DFT results

Crystal; Space group; Case; measured; Method; Remark; Result
C2F2O6Rb5Tl; No. 6; -; -; PBEsol; -; calculated band gap 3.74 eV
ordered AlAs0.8Sb0.2; No. 119; -; -; B3LYP; -; calculated smallest direct gap 2.442 eV
Cl6PtTl2; No. 225; -; -; PBEsol; -; "Poisson's ratio (Hill average) 0.297; longitudinal speed of sound in a polycrystal 2.339 km/s; transverse speed of sound in a polycrystal 1.257 km/s; elastic Debye temperature 142.5 K"
AsClSe; No. 156; under an applied pressure of 2 GPa; -; LDA; without LO-TO splitting; highest zone-center phonon 287 cm-1
ordered Cu2Sn0.5Si0.5S3; No. 8; -; -; PBEsol; -; "shear modulus (Hill average) 32.39 GPa; Young's modulus (Hill average) 86.05 GPa; highest zone-centre vibration of the computed cell 511.6 cm⁻¹; energy of mixing from Cu2SiS3 and Cu2SnS3 in the Cmc21 structure 7.229 meV/atom; Poisson's ratio (Hill average) 0.329; longitudinal speed of sound in a polycrystal 5.312 km/s"
MnSi2; No. 140; -; MnSi2 (tetragonal): density = 5.24 g/cm³; r2SCAN; -; "density 5.016 g/cm³; mean distance to the nearest neighbour 2.390 Å; lattice constant a 5.655 Å; lattice constant c 4.602 Å; mean distance from the Mn site to its 10 nearest neighbours 2.407 Å"
Ba2HfO4; No. 139; -; -; PBEsol; -; calculated band gap 3.36 eV
Ba2Cl6Sr; No. 189; strained +1.5% in shear between [1-100] and [0001]; -; r2SCAN; -; "lowest optical phonon at the zone centre (negative if imaginary) 54.57 cm⁻¹; mean electronic relative permittivity 3.099; long-wavelength refractive index (mean over directions) 1.760"
Ba2O6PtTi; No. 225; -; -; PBEsol; doubtful; "mean electronic relative permittivity 7.787; long-wavelength refractive index (mean over directions) 2.791"
AuTa; No. 129; -; -; PBEsol; -; lowest optical phonon at the zone centre (negative if imaginary) 94.58 cm⁻¹
N3Ti4; No. 65; uniaxial strain ∥ [010]: -0.75%; -; HSE06; -; "density of states within about 0.2 eV of the Fermi level 0.386 states/eV per atom; energy relative to the unstrained cell 0.629 meV/atom; uniaxial stress, positive in tension -2.316 GPa"
GaO8PV2; No. 12; -; -; PBEsol; -; "density of states within about 0.4 eV of the Fermi level 0.407 states/eV per atom; spin polarisation near the Fermi level 93.82 %; shear modulus (Hill average) 34.09 GPa; Young's modulus (Hill average) 91.60 GPa; largest spin moment on one atom 0.698 μB; Poisson's ratio (Hill average) 0.344"
marcasite FeTe2; -; under an applied pressure of 4.5 GPa; FeTe2 (Pnnm) at ambient pressure: volume = 21.44 Å³/atom (diffraction); MS2; -; volume 19.8 Å³/atom
Br6NO2P; No. 12; -; -; rVV10; -; lowest optical phonon at the zone centre (negative if imaginary) -496.8 cm⁻¹
Al2BGa4Sb7; No. 160; -; -; PET-OMAD-S (machine-learned potential); -; lowest optical phonon at the zone centre (negative if imaginary) 25.87 cm⁻¹
Mg2Pd3Sn2; No. 160; -; -; HSE06; -; formation energy -0.78 eV/atom
Ga2LaTi2; No. 139; using the LaSc2Ga2 cell parameters; -; PBEsol+DMFT; -; "largest lasting moment of a d shell in the paramagnet 0.651 μB; largest instantaneous moment of a d shell 1.746 μB; mass enhancement of the quasiparticles 1.535"
AlMg2NbO6; No. 225; -; -; SOGGA; -; "lowest optical phonon at the zone centre (negative if imaginary) -309.4 cm⁻¹; mean electronic relative permittivity 4.775; long-wavelength refractive index (mean over directions) 2.185; birefringence (extraordinary less ordinary index) 0.000"
C4Mo2SiTa; No. 156; -; -; r2SCAN+SOC; -; density of states within about 0.2 eV of the Fermi level 0.248 states/eV per atom
IrRh; I41/amd; -; -; HSE03; -; "density of states within about 0.2 eV of the Fermi level 0.854 states/eV per atom; mean Fermi velocity 6.094 10⁵ m/s"
Ba2BiKO; No. 123; -; -; BLYP+D3; -; hole mass (harmonic mean over directions) 0.145 m_e
BaCu2Te2; No. 164; using the SrCu2Te2 cell parameters; -; SevenNet-l3i5 (machine-learned potential); -; lowest optical phonon at the zone centre (negative if imaginary) 34.24 cm⁻¹
PrPt5; No. 65; -; PrPt5 (P6/mmm): volume = 18.10 Å³/atom (diffraction); PET-OMat-S (machine-learned potential); -; volume 18.9 Å³/atom
Cl4I2Tl2Zr; No. 12; -; -; rSCAN; doubtful: it includes the strain energy of another functional's geometry; formation energy -1.54 eV/atom
Cd3Se7Zn4; No. 160; under biaxial strain of -2% in the (0001) plane; -; HSE06; -; lowest optical phonon at the zone centre (negative if imaginary) 21.93 cm⁻¹
SrTaP2O8; C2/m; +2% biaxial strain in the (001) plane; -; HSE06; -; volume 14.0 Å³/atom
AlB2-type Si2Y; -; strained +1.2% in shear between [0001] and [1-100]; -; LDA; -; "density of states within about 0.2 eV of the Fermi level 0.582 states/eV per atom; mean Fermi velocity 6.991 10⁵ m/s"
La2InSn3Al4; Amm2; -; -; MACE-MPA-0 (machine-learned potential); -; volume 26.5 Å³/atom
Se2Sn; No. 166; -; -; rev-vdW-DF2; without LO-TO splitting; highest zone-center phonon 232 cm-1
AsPS6Sr2; No. 146; -; -; r2SCAN+D3(BJ); -; lowest optical phonon at the zone centre (negative if imaginary) 54.46 cm⁻¹
SiY; No. 11; -; -; GAM; -; volume 20.3 Å³/atom
ordered Mg0.5Cd0.5Se0.5Te0.5; No. 160; -; -; PBEsol; without LO-TO splitting; highest zone-center phonon 245 cm-1